First-principles data

rock-salt RbBr [Fm-3m] | LDA | volume 37 Å³/atom; vs measured: volume 40.65 Å³/atom (diffraction)
Ge3C [P-4m2] | PBE | volume 18 Å³/atom
CdHgSeTe [R3m] | PBEsol | volume 32 Å³/atom
LiNbO3-type lithium tantalate | PET-MAD-S 1.6 (machine-learned potential) | volume 10 Å³/atom; vs measured: volume 10.56 Å³/atom (diffraction)
Ca<sub>6</sub>SiGeN<sub>2</sub> [Fm-3m, no. 225] | r²SCAN | volume 22 Å³/atom
Ge<sub>2</sub>Si<sub>3</sub> [C2/m, no. 12] | PET-MAD-S 1.6 (machine-learned potential) | volume 21 Å³/atom
CuAu-ordered AlGaN<sub>2</sub> | SevenNet-l3i5 (machine-learned potential) | volume 11 Å³/atom
Ni<sub>8</sub>Al<sub>4</sub>BiSb<sub>3</sub> [Cm, no. 8] | optB88-vdW | volume 16 Å³/atom
corundum-type vanadium(III) oxide | PET-OMat-S (machine-learned potential) (remark: doubtful: it relaxed to a cell whose proportions differ from the given one's by over 8%) | volume 11 Å³/atom; vs measured: volume 9.91 Å³/atom (diffraction)
SnGe<sub>3</sub> [P3m1, no. 156] | PET-OMat-S (machine-learned potential) | volume 27 Å³/atom
Sn<sub>2</sub>SSe [R-3m, no. 166] | PET-MAD-S 1.6 (machine-learned potential) | volume 26 Å³/atom
Ga<sub>2</sub>B<sub>4</sub>N<sub>3</sub>P<sub>3</sub> [Cm, no. 8] | PET-OMAD-S (machine-learned potential) | volume 13 Å³/atom
Y3TlZnAs2P2 [Cmm2] | PET-OMat-S (machine-learned potential) | volume 32 Å³/atom
chromium silicon telluride (CrSiTe<sub>3</sub>) [R-3, no. 148] | PBE+D3(BJ) | volume 26 Å³/atom
YLuV<sub>2</sub>O<sub>8</sub> [I-4m2, no. 119] | PET-MAD-S 1.6+D3(BJ) (machine-learned potential) | volume 13 Å³/atom
NaSnP [P6<sub>3</sub>mc, no. 186] | LDA | volume 24 Å³/atom
Zn<sub>2</sub>SnGeS<sub>6</sub> [R3, no. 146] | PBE+D3(BJ) | volume 19 Å³/atom
Hg7S2Te5 [Cm] | MACE-MPA-0+D3(BJ) (machine-learned potential) | volume 32 Å³/atom
MgZnTe2 [R3m] | PBE+D4 | volume 31 Å³/atom
BaSrCa8 [P4/m] | PET-OMAD-S (machine-learned potential) | volume 43 Å³/atom
BC8 carbon | PBEsol | volume 6 Å³/atom; vs measured: C (Fd-3m): volume 5.67 Å³/atom (293 K, diffraction)
Ba2PtAuAs2 [P-6m2] | PBE | volume 27 Å³/atom
K<sub>5</sub>NaSb<sub>2</sub> [P3m1, no. 156] | r²SCAN | volume 41 Å³/atom
CaMgCdS<sub>3</sub> [P-62m, no. 189] | PET-OMat-S (machine-learned potential) | volume 23 Å³/atom
SnSi<sub>4</sub>C<sub>3</sub>Ge<sub>2</sub> [P3m1, no. 156] | PBEsol | volume 15 Å³/atom
Sr<sub>2</sub>TiSnO<sub>6</sub> [P4/mmm, no. 123] | r²SCAN | volume 13 Å³/atom
Cd2TeSe [P-4m2] | bond-order (force field) | volume 31 Å³/atom
ZrNbP [Pnma, no. 62] | SevenNet-0 (machine-learned potential) | volume 17 Å³/atom; vs measured: volume 17.08 Å³/atom (diffraction)
Ti<sub>2</sub>VMoN<sub>2</sub> [Imm2, no. 44] | PET-OMAD-S (machine-learned potential) | volume 12 Å³/atom
K<sub>2</sub>TlBi<sub>3</sub>S<sub>6</sub> [C2/m, no. 12] | MACE-MPA-0 (machine-learned potential) | volume 28 Å³/atom
SnPb<sub>2</sub>Si<sub>3</sub>Ge<sub>6</sub> [Cm, no. 8] | PET-OMAD-S (machine-learned potential) | volume 25 Å³/atom
AlCu [R-3m, no. 166] | PET-OMAD-S (machine-learned potential) | volume 13 Å³/atom; vs measured: AlCu (C2/m): volume 14.03 Å³/atom (diffraction)